DFT results

B2 BePd by PET-OMAD-S (machine-learned potential) (remark: without LO-TO splitting) => highest optical phonon frequency at Γ 381 cm⁻¹
RuIr in P-3m1 by DFT (PBEsol) (remark: without LO-TO splitting) => highest optical phonon frequency at Γ 269 cm⁻¹
LaFe<sub>2</sub>P<sub>2</sub> in I4/mmm by DFT (PBEsol) (remark: without LO-TO splitting) => highest optical phonon frequency at Γ 433 cm⁻¹
BP in P6<sub>3</sub>/mmc by DFT (PBEsol) (remark: without LO-TO splitting) => highest optical phonon frequency at Γ 398 cm⁻¹ [lab value: BP (zinc blende, F-43m): highest zone-centre phonon = 794 cm⁻¹ (300 K, Raman scattering)]
CdTe, at 8 GPa by DFT (PBEsol) (remark: without LO-TO splitting) => highest optical phonon frequency at Γ 180 cm⁻¹ [lab value: CdTe (F-43m) at ambient pressure: highest zone-centre phonon = 141 cm⁻¹ (Raman scattering)]
Sc<sub>2</sub>AlN<sub>3</sub> in Immm by DFT (PBEsol) (remark: without LO-TO splitting) => highest optical phonon frequency at Γ 624 cm⁻¹
antiperovskite MgCNi<sub>3</sub>, +1% biaxial strain in the (001) plane by DFT (PBEsol) (remark: without LO-TO splitting) => highest optical phonon frequency at Γ 629 cm⁻¹
θ-Al2Cu in I4/mcm by PET-OMAD-S (machine-learned potential) (remark: without LO-TO splitting) => highest optical phonon frequency at Γ 318 cm⁻¹
In<sub>3</sub>P<sub>2</sub>As in I-4m2 by DFT (PBEsol) (remark: without LO-TO splitting) => highest optical phonon frequency at Γ 315 cm⁻¹
SrRh<sub>2</sub> in Fd-3m by DFT (PBEsol) (remark: without LO-TO splitting) => highest optical phonon frequency at Γ 225 cm⁻¹
C15 LaAl<sub>2</sub> by PET-OMAD-S (machine-learned potential) (remark: without LO-TO splitting) => highest optical phonon frequency at Γ 306 cm⁻¹
Cu3Au-type Pt<sub>3</sub>Sn, at 3 GPa by DFT (PBEsol) (remark: without LO-TO splitting) => highest optical phonon frequency at Γ 182 cm⁻¹
L12 ZrIr3 in Pm-3m by DFT (PBE) (remark: without LO-TO splitting) => highest optical phonon frequency at Γ 201 cm⁻¹
CuTaW<sub>2</sub> in P4mm by DFT (r2SCAN) (remark: without LO-TO splitting) => highest optical phonon frequency at Γ 209 cm⁻¹
ZrIrSi<sub>3</sub> in I4mm by DFT (PBE) (remark: without LO-TO splitting) => highest optical phonon frequency at Γ 464 cm⁻¹
TiNbC in P3m1 by DFT (r2SCAN) (remark: without LO-TO splitting) => highest optical phonon frequency at Γ 612 cm⁻¹
In<sub>4</sub>P<sub>3</sub>Sb in I-42m by PET-OMAD-S (machine-learned potential) (remark: without LO-TO splitting) => highest optical phonon frequency at Γ 319 cm⁻¹
D022 NbAl<sub>3</sub> in I4/mmm by DFT (PBEsol) (remark: without LO-TO splitting) => highest optical phonon frequency at Γ 361 cm⁻¹
double perovskite Cs<sub>2</sub>NaScF<sub>6</sub> by DFT (PBEsol) (remark: without LO-TO splitting) => highest optical phonon frequency at Γ 481 cm⁻¹
VTaN<sub>2</sub> in Imm2 by PET-OMat-S (machine-learned potential) (remark: without LO-TO splitting) => highest optical phonon frequency at Γ 646 cm⁻¹
fluorite-type PtGa<sub>2</sub> by DFT (PBE) (remark: without LO-TO splitting) => highest optical phonon frequency at Γ 158 cm⁻¹
RhAl<sub>3</sub> in Pm-3m by DFT (PBE) (remark: without LO-TO splitting) => highest optical phonon frequency at Γ 355 cm⁻¹
B11 TiAu in P4/nmm by PET-OMAD-S (machine-learned potential) (remark: without LO-TO splitting) => highest optical phonon frequency at Γ 281 cm⁻¹
antifluorite Li<sub>2</sub>O by PET-OMAD-S (machine-learned potential) (remark: without LO-TO splitting) => highest optical phonon frequency at Γ 536 cm⁻¹ [lab value: highest zone-centre phonon = 520 cm⁻¹ (antifluorite, powder, Raman spectroscopy)]
PdTe<sub>2</sub> in P-3m1, +2.4% biaxial strain in the (0001) plane, other dimensions held by PET-MAD-S 1.6 (machine-learned potential) (remark: without LO-TO splitting) => highest optical phonon frequency at Γ 169 cm⁻¹
2H-ZnS by PW91 (remark: without LO-TO splitting) => highest optical phonon frequency at Γ 327 cm⁻¹ [lab value: ZnS (F-43m): highest zone-centre phonon = 278 cm⁻¹ (at 16 K, by Raman scattering)]
HfAlCN in P3m1 by PET-OMAD-S (machine-learned potential) (remark: without LO-TO splitting) => highest optical phonon frequency at Γ 668 cm⁻¹
NaInO<sub>2</sub> in R-3m by PET-OMAD-S (machine-learned potential) (remark: without LO-TO splitting) => highest optical phonon frequency at Γ 465 cm⁻¹
YTlSe<sub>2</sub> in R-3m by PET-OMAD-S (machine-learned potential) (remark: without LO-TO splitting) => highest optical phonon frequency at Γ 198 cm⁻¹
gray antimony (Sb), at 2 GPa by DFT (PBEsol) (remark: without LO-TO splitting) => highest optical phonon frequency at Γ 131 cm⁻¹ [lab value: Sb (rhombohedral beta-phase (grey arsenic type), R-3m) at ambient pressure: highest zone-centre phonon = 149.2 cm⁻¹ (Raman spectroscopy)]
tetragonal TiH<sub>2</sub>, +1.12% shear strain between [001] and [110] by PET-OMAD-S (machine-learned potential) (remark: without LO-TO splitting) => highest optical phonon frequency at Γ 1341 cm⁻¹
CaZn2P2 in P-3m1, -3% uniaxial strain along [0001] by DFT (PBEsol) (remark: without LO-TO splitting) => highest optical phonon frequency at Γ 308 cm⁻¹